According to r2SCAN, dibarium silicide in Fm-3m, No. 225 has a heat of formation of -0.4 eV/atom. Experiment gives Ba2Si (Pnma) a formation enthalpy of -107 kJ/mol (powder, Knudsen effusion vapour pressures).
At the r2SCAN+rVV10 level, Cd2As3I in C2/c shows a modulus of elasticity in shear of 22.8 GPa, a Young modulus of 58.5 GPa, a negative ratio of transverse to axial strain of 0.28, a density of 6.00 g cm⁻³, a bulk modulus of elasticity of 44.3 GPa and an A_U of 0.28.